LDA gives RhIr (R$\bar{3}$m) an atomic volume of 14 Å3/atom.
MACE-MPA-0 (machine-learned potential) gives AgKB$_{2}$O$_{4}$ (Cm) an atomic volume of 16 Å3/atom.
r2SCAN+rVV10+SOC gives Zr2SnSe6 (P-3m1) an atomic volume of 26 Å3/atom.
MS-PBEl predicts that Ti4C3Si (Pmm2) has an atomic volume of 13 Å3/atom.
LDA gives BSi$_{2}$As (I$\bar{4}$2d) (at 4.5 GPa) an atomic volume of 15 Å3/atom.
SevenNet-0 (machine-learned potential) gives Mg2Cd3Se3Te2 (R3m) (-3.6% uniaxial strain along [0001]) an atomic volume of 31 Å3/atom.
optB88-vdW predicts that KNbO3 (R-3) has an atomic volume of 15 Å3/atom. When KNbO3 (P4mm) is measured, the volume is 12.98 Å³/atom (diffraction).
r²SCAN predicts that AlAgSiS$_{4}$ (I$\bar{4}$) has an atomic volume of 22 Å3/atom.
PET-OMat-S (machine-learned potential) gives Fe6SbSi (P4/mmm) an atomic volume of 12 Å3/atom.
HSE06 predicts that Ti2VGe2Si4 (C222) has an atomic volume of 14 Å3/atom.
rVV10 predicts that Mo$_{2}$Ti$_{2}$Se$_{5}$Te$_{3}$ (P3m1) has an atomic volume of 24 Å3/atom.
PET-OMAD-S (machine-learned potential) predicts that Ru$_{5}$Nb (P$\bar{6}$2m) has an atomic volume of 14 Å3/atom.